| compound | space group | system | theory | remark | result | experiment |
|---|---|---|---|---|---|---|
| sodium indium tungstate | P2/c, #13 | - | PBE0 | - | calculated lowest direct bandgap 5.64 eV; calculated energy gap including spin-orbit interaction 5.59 eV; density ρ 7.06 g/cm³; formation energy ΔEcp relative to the most competing phases -8 meV per atom | density = 7.01 g/cm³ (single crystal) |
| bismuth oxytelluride | I4/mmm, #139 | - | r2SCAN | - | density ρ 9.43 g/cm³; formation energy ΔEcp relative to the most competing phases -7 meV per atom; cohesion energy 3.46 eV per atom | - |
| NaY2Te3 | Immm, #71 | - | r2SCAN | - | enthalpy of formation -1.56 eV per atom | - |
| BaSrMgTeO6 | F-43m | - | HSE06 | - | volume per atom 12.9 A^3/atom | - |
| PrY3Zn2 | P4/mmm, #123 | - | r2SCAN | - | density ρ 5.57 g/cm³; formation energy ΔEcp relative to the most competing phases 14 meV per atom; DOS at EF 0.83 per eV per atom | - |
| betaII-lithium orthovanadate | - | carriers: both | HSE06 | - | minimum vertical separation between the two highest valence bands near the VBM (HSE06) 0.00 eV; larger of the average electron and hole effective masses in HSE06 16.08 m_0 | - |
| neodymium dioxycarbonate | Cmcm, #63 | (110)-oriented surface | r2SCAN | 4f levels left out | ionization energy 6.35 eV | - |
| MgZr2O5 | Cmcm, #63 | - | HSE06 | - | calculated lowest direct bandgap 6.17 eV; calculated energy gap including spin-orbit interaction 6.04 eV | - |
| B2 silver monofluoride | - | (210)-oriented surface | r2SCAN | - | surface formation energy 0.48 J/m^2 | - |
| AgZnInSe3 | Cm, #8 | - | AMSET without the carriers' screening of phonons (r²SCAN's bands fitted to HSE06's, with spin-orbit coupling) | - | relative contribution of polar optical phonons to electron scattering in the pure crystal at 600 K 96 %; thermoelectric power factor (PF) anisotropy ratio, best/worst axis, with electron doping optimised for the best axis (AMSET, T = 600 K) 1.1; maximum n-type power factor along the best axis at 600 K (AMSET) 5.5 μW/(cm K²); AMSET n-type conductivity at 600 K for n = 10¹⁹ cm⁻³ 267 S/cm; AMSET carrier mobility at an n-type doping level of 10¹⁹ cm⁻³ and T = 600 K 166 cm²/(V s) | - |
| Sb4Se3S3 | P2_1/m, #11 | - | HSE06 | - | calculated E_gap 1.53 eV | Sb4Se3S3 (alloy, Pnma): band gap = 1.33 eV (nanostructure, optical absorption) |
| Ga3AlSb4 | P-43m | (110) surface | r2SCAN | - | surface formation energy 0.59 J/m^2 | - |
| IrTe2 | P-3m1 | - | r²SCAN+D4, with independent particles | - | k_film(365 nm) 2.52; thin-film refractive index (n) at λ = 365 nm 2.22 | - |
| BaY4Si5O17 | P2_1/m, #11 | - | HSE06 | - | calculated lowest direct bandgap 6.66 eV; calculated energy gap including spin-orbit interaction 6.64 eV | - |
| La2WN3 | Immm | - | r2SCAN | - | enthalpy of formation -1.30 eV per atom | - |
| Ru2GeP | P21/m | - | r²SCAN, harmonic | - | minimum optical phonon frequency at q = 0 (r2SCAN, imaginary given as negative) 99 cm⁻¹; r2SCAN frequency of the highest-lying Γ phonon before the LO-TO correction 414 cm⁻¹; lowest phonon frequency at cell-doubling wave vectors from r2SCAN (negative values denote imaginary modes) 57 cm⁻¹; softest unstable phonon frequency calculated with the r2SCAN functional (negative, or 0 if there is none) 0 cm⁻¹; max. phonon freq. (r2SCAN) 432 cm⁻¹; average phonon frequency ⟨ω⟩ calculated with r2SCAN 228 cm⁻¹ | - |